[DD-RSH-CAM] NaPF₆ (sodium hexafluorophosphate) (space group R3): computed band gap = 15.7 eV
[hybrid DFT (HSE06)] Li3Y2AsP2 (space group R-3m): computed band gap = 0.1 eV
[hybrid DFT (HSE06)] Ba2HgSn (space group Fm-3m): computed band gap = 0.2 eV
[hybrid DFT (HSE06)] SrLu₄O₇ (space group Cm): computed band gap = 4.6 eV
[DFT (r2SCAN)] Li₄SmTl₃ (space group Ima2) (remark: 4f levels left out): computed band gap = 0.0 eV
[HSEsol] Li4GeSe4 (space group I-42m): computed band gap = 3.2 eV
[hybrid DFT (HSE06)] B₄PS₃ (space group P2/m): computed band gap = 2.8 eV
[hybrid DFT (HSE06)] YbMg2Bi2 (space group P-3m1): computed band gap = 0.8 eV; vs observed: band gap = 0.3 eV (powder, thermal gap from Arrhenius fit of intrinsic resistivity)
[hybrid DFT (HSE06)] Mg₄Ni₂GeO₈ (space group I4/mmm): computed band gap = 5.0 eV
[DD-r2SCANH with spin-orbit coupling] Tl₃VSe₄ (space group I-43m): computed band gap = 2.4 eV
[HSE06 with spin-orbit coupling] PbAl2Te4 (space group P4/nbm): computed band gap = 1.2 eV
[HSE06+D3] RbBiS₂ (space group R-3m): computed band gap = 2.1 eV; vs observed: band gap = 1.36 eV (300 K, thermal gap)
[hybrid DFT (HSE06)] Li2CuN (space group Cmcm): computed band gap = 0.6 eV
[DFT (r2SCAN)] La₂Mn₂Ti₂O₁₁ (space group Cm): computed band gap = 1.1 eV
[DFT (r2SCAN)] Mg₃Sc₂Si₃O₁₂ (space group Pnma): computed band gap = 5.4 eV
[DFT (r2SCAN)] chalcopyrite copper gallium disulfide (space group I-42d): computed band gap = 1.2 eV; vs observed: band gap = 2.43 eV (chalcopyrite, 300 K)
[hybrid DFT (HSE06)] layered LiFeO2 (space group R-3m): computed band gap = 3.2 eV
[DFT (r2SCAN)] MnCrO₃ (space group Ibca): computed band gap = 0.6 eV
[r2SCAN+rVV10] Cs2SiN2 (space group Ibam), no spin: computed band gap = 1.2 eV
[an optimally tuned hybrid with spin-orbit coupling] defect chalcopyrite mercury thiogallate: computed band gap = 3.0 eV; vs observed: band gap = 2.84 eV
[DFT (r2SCAN)] NaHoO₂ (space group R3m) (remark: 4f levels left out): computed band gap = 4.6 eV
[hybrid DFT (HSE06)] Ag₂PdO₂ (space group Cmmm): computed band gap = 1.4 eV
[DFT (r2SCAN)] Li₉Ge₂ (space group P-1): computed band gap = 0.0 eV
[hybrid DFT (HSE06)] monoclinic yttrium nickelate: computed band gap = 1.7 eV